Calculated properties

Crystal & Space group & System & Theory & Remark & Result & measured \\
\hline
NbWO₅ & No. 107 & - & DFT-PBE & - & average volume per atom 18.7 Å3/atom & - \\
ordered Sn₀.₅Ge₀.₅ & No. 186 & - & GFN1-xTB (tight binding) & - & G_H 23.17 GPa; Young's modulus (Voigt–Reuss–Hill average) 62.13 GPa; ΔE relative to P3m1 -32.59 meV atom⁻¹; Hill-averaged Poisson ratio 0.341; Vickers hardness predicted by an empirical model 3.499 GPa; polycrystalline P-wave velocity 4.133 km s⁻¹ & - \\
ordered CdSe₀.₂₅Te₀.₇₅ & No. 25 & (100) in-plane biaxial strain of -4.5%, no out-of-plane cell relaxation & WC & - & harmonic mean of the directional hole effective masses 0.155 m₀ & - \\
CrB-type MoB & - & - & DFT-r2SCAN & - & average volume per atom 10.3 Å3/atom & MoB (I41/amd): volume = 10.23 Å³/atom (diffraction) \\
BaSrHf₂O₆ & No. 38 & - & mBJ & - & electron effective mass m* 0.54 m₀ & - \\
ScMn4Al8 & I4/mmm & +1.5% uniaxial strain along [100], other dimensions held & DFT-PBEsol & - & mean NN distance 2.549 Å; shortest center-to-vertex distance in the Al coordination polyhedron 2.498 Å; d_max from Al to its first coordination shell 3.151 Å & - \\
ordered Al₀.₇₅Ga₀.₂₅P & No. 8 & under uniaxial strain of +3.6% in the [010] direction, other dimensions fixed & HSE06@PBE & - & computed band gap E_g 2.11 eV & - \\
MoW₃S₂Se₆ & - & freestanding sheet, biaxially strained in plane by +1% & Stillinger-Weber (force field) & - & total energy per atom referenced to zero strain 2.784 meV atom⁻¹; average in-plane stress (tensile positive) 1.423 N/m & - \\
WMoN2 & P-3m1 & +0.5% uniaxial strain along [0001] & DFT-PBE & - & electronic DOS in a window of about ±0.2 eV centered on the Fermi energy 0.455 states/eV per atom; average Fermi velocity 7.214 10⁵ m/s; total energy per atom referenced to zero strain 0.483 meV atom⁻¹; uniaxial stress (+ tensile, − compressive) 3.315 GPa & - \\
YNbO₄ & No. 115 & under an applied pressure of 6 GPa & DFT (LDA) & doubtful & mean NN distance 2.063 Å; shortest center-to-vertex distance in the O coordination polyhedron 1.991 Å & - \\
SnGeSeTe & Pm & at 1.5 GPa & rev-vdW-DF2 & - & lattice parameter a 4.482 Å; b-axis lattice constant 4.139 Å; unit cell dimension c 11.45 Å; D_calc 6.221 g cm⁻³; mean NN distance 2.723 Å; shortest center-to-vertex distance in the Ge coordination polyhedron 2.533 Å & - \\
SbFeO3 & R3c & - & DFT-PBEsol & not the ground state & formation energy per atom -1.21 eV atom⁻¹ & - \\
HfZrTiSe₆ & No. 146 & - & PBE+D3(BJ) & - & lattice parameter a 6.324 Å; unit cell dimension c 17.95 Å; D_calc 6.341 g cm⁻³; mean NN distance 2.597 Å & - \\
ordered In₀.₅Ga₀.₅Sb & No. 156 & under an applied pressure of 4.5 GPa & DFT-PBEsol & - & lowest Γ-point phonon frequency excluding acoustic modes (imaginary reported as negative) 15.64 cm⁻¹ & - \\
ordered In₀.₂₅Al₀.₇₅Sb & No. 160 & - & PET-OMat-S (machine-learned potential) & - & formation energy per atom -0.12 eV atom⁻¹ & - \\
TiPtSe₄ & No. 10 & under an applied pressure of 8 GPa & DFT (LDA) & - & average volume per atom 18.5 Å3/atom & - \\